Crystal	Symmetry	Case	experiment	Functional	Result
Hg₃Se₂Br₂	Pmc2₁	-	Hg3Se2Br2 (C2/m): band gap 2.22 eV (direct)	HSE06+D3	computed bandgap 0.75 eV
In₂RuLi	Fm3̄m	-	volume 16.69 Å³/atom (diffraction)	DFT-PBE	cell volume per atom 17.3 Å3/atom
stannite SnMnCu₂S₄	I4̄2m	-	density 4.32 g/cm³ (tetragonal, X-ray density)	r2SCAN+rVV10	mass density 4.44 g/cc; E_hull (compound itself excluded from the hull) 10 meV/atom; cohesive energy 4.04 eV atom⁻¹
MgTi2C	P63/mmc	-	-	DFT-PBEsol	room-temperature resistivity 24.7 uOhm cm
ZrCdO₃	R3̄	-	-	r2SCAN+rVV10	electron effective mass 0.56 m₀
CsRb(BF4)F	P3m1	-	-	DFT-PBEsol	computed bandgap 4.99 eV
AlNaCs₂P₂	Ibam	-	-	DFT-r2SCAN	ε∞ 5.65; frequency of the lowest-lying optical mode 52 cm⁻¹; highest Γ-point phonon frequency including LO–TO splitting 387 cm⁻¹; ν(Na) for oscillation in unison with its own images 180 cm⁻¹
Ga₃W₂Ti₃H	P6₃/mcm	-	-	a learned potential, Reuss's bound at 300 K, on a structure that the potential relaxed and DFT didn't	MLIP-predicted bulk modulus (Reuss average) at 300 K 163.7 GPa
layered antiperovskite Na₄OI₂	-	-	-	DFT-HSE06	computed smallest direct gap 3.64 eV
GaLa₃	P6₃/mmc	-	-	DFT-r2SCAN	ΔEf -0.34 eV atom⁻¹
BeNa₂₄Te₇F₁₂	P3m1	-	-	r2SCAN, quasi-harmonic to first order	r2SCAN-calculated average linear thermal expansivity at T = 300 K 31.8 ppm/°C; average Grüneisen parameter at 300 K (r2SCAN) 1.55; thermal pressure coefficient αK_T at 300 K calculated with r²SCAN 3.09 MPa/K
NaPd2S3	P-3m1	-	-	r2SCAN+rVV10	ΔEf -0.62 eV atom⁻¹
BiTlF₄	R3̄m	-	-	DFT-r2SCAN	computed bandgap 4.36 eV
Sc2ZrO5	P-1	-	-	DFT (LDA)	ε(0) 20.0
HgCd	P6/mmm	-	-	r2SCAN+rVV10	cell volume per atom 24.2 Å3/atom
Bi₂SCl	R3̄m	temperature: 300	-	a constant relaxation time in r2SCAN with spin-orbit coupling	undoped Seebeck coefficient at 300 K 20 μV/K